DFT results

* Ba4GaON3 in Pbca: r²SCAN mean atomic volume 21.3 Å³/atom; vs experiment: volume = 22.03 Å³/atom (293 K, diffraction)
* AcRu2P2 in I4/mmm: r²SCAN mean atomic volume 18.8 Å³/atom
* CaTa4C5 in No. 166: GGA-PBEsol mean atomic volume 11.7 Å³/atom
* rock-salt BaO in Fm-3m: SCAN mean atomic volume 21.2 Å³/atom
* RuIr2Zn9 in No. 139: r²SCAN mean atomic volume 13.5 Å³/atom
* Pr4Cu2Te3 in C2/m: r²SCAN mean atomic volume 28.8 Å³/atom
* Li2CaLuMgGaN4 in No. 11: r²SCAN mean atomic volume 11.6 Å³/atom
* Ni23Ge6Se4 in No. 8: r2SCAN+rVV10 mean atomic volume 12.3 Å³/atom
* Ca3Ga4O9 in No. 35: HSE mean atomic volume 13.4 Å³/atom; vs experiment: volume = 13.39 Å³/atom (diffraction)
* Mg2RhCuSb2 in No. 122: r2SCAN+rVV10 mean atomic volume 19.6 Å³/atom
* Hf4CN in P-3m1: r²SCAN mean atomic volume 15.9 Å³/atom
* B2 NiGa: revTPSS mean atomic volume 11.8 Å³/atom; vs experiment: volume = 12.09 Å³/atom (diffraction)